{"compound": "scheelite-type sodium pertechnetate", "method": "r2SCAN", "volume per atom [Å3/atom]": 13.7}
{"compound": "MgGa2Ge2O8", "space_group": "P21", "method": "r2SCAN", "volume per atom [Å3/atom]": 12.6}
{"compound": "CeThRu4B4", "space_group": "F222", "method": "r2SCAN", "volume per atom [Å3/atom]": 14.8}
{"compound": "antimony selenoiodide", "space_group": "No. 156", "method": "r2SCAN+D4", "volume per atom [Å3/atom]": 33.2, "expt.": "SbSeI (Pnma): volume 31.15 Å³/atom (diffraction)"}
{"compound": "Na2Th2P3F", "space_group": "No. 160", "method": "r2SCAN", "volume per atom [Å3/atom]": 25.0}
{"compound": "Ca3CdN", "space_group": "No. 221", "method": "r2SCAN", "volume per atom [Å3/atom]": 23.9}
{"compound": "cubic perovskite RbHgF3", "space_group": "No. 221", "method": "r2SCAN", "volume per atom [Å3/atom]": 18.7, "expt.": "volume 17.86 Å³/atom (diffraction)"}
{"compound": "TaNbSn", "space_group": "No. 139", "method": "r2SCAN", "volume per atom [Å3/atom]": 19.9}